DFT results

r2SCAN+D3(BJ) gives the (100) surface plane of Al2GaAs3 (I-4m2, #119) (4.0 Å slab) a calculated minimum direct energy gap of 2.173 eV.

SevenNet-0 (machine-learned potential) gives Ta4C5 (I4/m) a V/N of 12.2 Å^3/atom.

DFT-LDA gives N substituting for O (site 3 of 3) in Ruddlesden–Popper Sr3V2O7 (I4/mmm) (14.3% N) a net μ_spin per cell of 0.001 μ_B and a max. atomic spin moment ms of 0.000 μ_B.

DFT (PBE) gives the (010) surface of alpha-SnS (Pnma) (6.0 Å film) a specific surface energy of 0.39 J m-2.

DFT (PBEsol) gives the (001) surface of Li (Fm-3m) (4.3 Å film) a specific surface energy of 0.52 J m-2.

DFT (PBE) predicts that an iron-for-platinum substitution in PtSeTe (P3m1, #156) (1/9 substitution) (remark: doubtful) has an a-axis lattice constant of 3.925 Å, a lattice parameter c of 5.233 Å, a mean distance between the dopant and its 6 nearest neighbours of 2.497 Å and a volume change per atom of -1.544 %.

PBE+D3(BJ) predicts that SnHf3Se3S5 (Cm, #8) has a D_calc of 6.318 g/cc, a mean nearest-neighbour distance of 2.576 Å, an a-axis lattice constant of 12.72 Å, a unit-cell edge length b of 7.382 Å, a lattice parameter c of 5.885 Å and an angle between the a and c axes of the conventional cell of 90.33 deg.

DFT (PBE) predicts that a neutral hafnium self-interstitial in ordered Hf0.5Zr0.5O2 (P-4m2, #115) (cell size N_atoms = 24) has a displacement d_max of the most displaced host atom of 0.227 Å.

r2SCAN meta-GGA predicts that an indium-for-silver substitution in γ-CuTi-type AgTi (6.25% In-doped) has an a-axis lattice constant of 2.909 Å, a lattice parameter c of 8.164 Å, a mean distance between the dopant and its 12 nearest neighbours of 2.949 Å and a volume change per atom of 0.827 %.

DFT-LDA predicts that a phosphorus-for-germanium substitution in Ge2SiC (P-4m2, #115) (1/16 substitution) (remark: doubtful: it includes the strain energy of another functional's geometry) has a substitution energy E_sub of 0.22 eV.

PBE+D3(BJ) gives a 2D form of LiSbSe2 (P4/nmm, #129) (1 monolayer) a cleavage energy Ecl of 0.58 J m-2.

DFT (PBEsol) predicts that Ga3Li (Pm-3m, #221) has a near-Fermi-level density of states (DOS, window half-width ≈ 0.4 eV) of 0.308 states/eV per atom.

DFT-LDA predicts that Al substituting for Ga (site 3 of 3) in Mg2ScGa3O8 (Cm) (1 in 6) (remark: doubtful: it includes the strain energy of another functional's geometry) has a substitution energy E_sub of -3.12 eV.

r2SCAN meta-GGA predicts that a niobium-for-hafnium substitution in AlHf (P4/mmm, #123) (6.25% Nb-doped) has a near-Fermi-level density of states (DOS, window half-width ≈ 0.4 eV) of 0.627 states/eV per atom.

MACE-MPA-0+D3(BJ) (machine-learned potential) predicts that Cd4SSeTe2 (Cm, #8) has a lowest zone-center optical phonon frequency (negative if imaginary) of 27.81 cm-1.

r2SCAN meta-GGA predicts that the (110) surface plane of Cu2AgWTi (I4mm, #107) (3.8 Å slab) has a mean nearest-neighbour distance of 2.539 Å, a separation of the film's two opposite outermost atomic planes of 2.172 Å and a shortest interatomic distance d_min of 2.473 Å.

HSE06@PBE predicts that CdCaF4 (R-3m, #166) has a calculated minimum direct energy gap of 6.831 eV.

DFT (PBE) gives a neutral copper vacancy (site 4 of 4) in Cu7InO4 (P2/m, #10) (cell size N_atoms = 24) (remark: doubtful) a net μ_spin per cell of 0.001 μ_B and a max. atomic spin moment ms of 0.000 μ_B.

rev-vdW-DF2 predicts that Ga4Na (I4/mmm, #139) has a near-Fermi-level density of states (DOS, window half-width ≈ 0.2 eV) of 0.208 states/eV per atom.

DFT (PBE) gives Ga2InAl7As4Sb6 (Pm, #6) a CBM effective mass of 0.06 m_e.

rev-vdW-DF2 gives hcp rhodium a near-Fermi-level density of states (DOS, window half-width ≈ 0.2 eV) of 1.657 states/eV per atom and an avg. Fermi velocity vF of 4.061 10⁵ m/s.

DFT (PBE) predicts that a fluorine-for-oxygen substitution (site 1 of 2) in ZrHfSi2O8 (I-4, #82) (1/16 substitution) has a net μ_spin per cell of 1 μ_B and a max. atomic spin moment ms of 0.291 μ_B.

DFT (PBE) gives a zinc-for-cobalt substitution in CoFe3 (R-3m, #166) (20% Zn-doped) a near-Fermi-level density of states (DOS, window half-width ≈ 0.4 eV) of 0.841 states/eV per atom, a near-EF spin polarization of 0.95 %, a net μ_spin per cell of 40.08 μ_B and a max. atomic spin moment ms of 2.310 μ_B.

DFT (PBEsol) predicts that the (11-20) surface plane of Al2GaAsSb2 (P3m1, #156) (8.6 Å slab) has a calculated energy band gap of 0.80 eV.

SCC-DFTB (tight binding) gives the (0001) surface plane of hcp silver (4.8 Å slab) a near-Fermi-level density of states (DOS, window half-width ≈ 0.2 eV) of 0.345 states/eV per atom.

DFT (PBE) gives a neutral oxygen vacancy (next to 2 Ge and 1 Sn) in ordered Sn0.5Ge0.5O2 (Pnc2, #30) (cell size N_atoms = 24) an average outward movement of the atoms coordinating the defect site of -0.025 Å and a displacement d_max of the most displaced host atom of 0.261 Å.

rigid-ion Morse (force field) gives the (010) surface plane of ordered Mg0.75Zn0.25O (C2/m, #12) (7.5 Å slab) a specific surface energy of 2.00 J m-2.

rev-vdW-DF2 gives a 2D form of orthorhombic tin selenide (Pnma, #62) (1 monolayer) a calculated energy band gap of 0.95 eV. In experiments on SnSe (alpha phase, Pnma), the band gap is 1.4 eV (few layers, film, 6 layers, 4.2 K, scanning tunneling spectroscopy).

DFT-LDA gives rubidium hexachlorotellurate (Fm-3m, #225) a ΔHf of -1.49 eV/atom. As measured, it has a formation enthalpy of -1237 kJ/mol, or -1.425 eV/atom (single crystal, 298 K).

DFT (PBEsol) predicts that an antimony-for-silicon substitution in thortveitite-type yttrium disilicate (1/6 substitution) (remark: doubtful) has a substitution energy E_sub of 6.60 eV.

optB88-vdW gives a neutral H interstitial in HfSe2 (P-3m1) (under -1.5% of biaxial strain in the (0001) plane, 27-atom cell) a calculated energy gap between occupied and unoccupied states of 0.000 eV.

r2SCAN meta-GGA gives the (0001) surface plane of rh-indium oxide (7.4 Å slab) a specific surface energy of 1.29 J m-2.